Q: What does HSE06 give for ordered GaP<sub>0.8</sub>Sb<sub>0.2</sub> (space group Imm2) (remark: without LO-TO splitting)?
A: The ω<sub>max</sub>(Γ) is 384 cm-1.

Q: What does PBEsol give for FeB-type TiSi (space group Pnma) (under +2.25% shear between [100] and [010]) (remark: without LO-TO splitting)?
A: The ω<sub>max</sub>(Γ) is 468 cm-1.

Q: What does PET-MAD-S 1.6 (machine-learned potential) give for OsRuSb<sub>4</sub> (space group P2/m) (remark: without LO-TO splitting)?
A: The ω<sub>max</sub>(Γ) is 227 cm-1.

Task: estimate the PBEsol result for HfSiO<sub>4</sub> (space group I-4m2) (remark: without LO-TO splitting).
Answer: ω<sub>max</sub>(Γ) 796 cm-1
When HfSiO4 (I41/amd) is measured, the highest zone-centre phonon is 1018 cm⁻¹ (Raman spectroscopy).

Task: estimate the MACE-MPA-0 (machine-learned potential) result for Mn<sub>2</sub>Ge (space group P6<sub>3</sub>/mmc) (under +1.5% shear between [0001] and [11-20]) (remark: without LO-TO splitting).
Answer: ω<sub>max</sub>(Γ) 249 cm-1

Q: What does PET-OMAD-S+D3(BJ) (machine-learned potential) give for YZnAsS (space group R-3m) (on the lattice of YZnPS) (remark: without LO-TO splitting)?
A: The ω<sub>max</sub>(Γ) is 305 cm-1.

Q: What does HSE06 give for ordered Ta<sub>0.5</sub>Nb<sub>0.5</sub>Co<sub>3</sub> (space group Fm-3m) (remark: without LO-TO splitting)?
A: The ω<sub>max</sub>(Γ) is 316 cm-1.

Task: estimate the PBEsol result for Ta2O5 (space group Cmmm) (remark: without LO-TO splitting).
Answer: ω<sub>max</sub>(Γ) 855 cm-1

Task: estimate the PBEsol result for Cs<sub>2</sub>SrSnTe<sub>4</sub> (space group I-42m) (remark: without LO-TO splitting).
Answer: ω<sub>max</sub>(Γ) 175 cm-1

Q: What does optPBE-vdW give for Heusler MnRh2Sn (space group Fm-3m) (remark: without LO-TO splitting)?
A: The ω<sub>max</sub>(Γ) is 199 cm-1.

Task: estimate the PBEsol result for Mg2Hg2Se3Te (space group R3m) (+2% biaxial strain in the (11-20) plane, other dimensions held) (remark: without LO-TO splitting).
Answer: ω<sub>max</sub>(Γ) 286 cm-1

Q: What does PBEsol give for PtCu<sub>2</sub>Al<sub>2</sub> (space group Cm) (remark: without LO-TO splitting)?
A: The ω<sub>max</sub>(Γ) is 363 cm-1.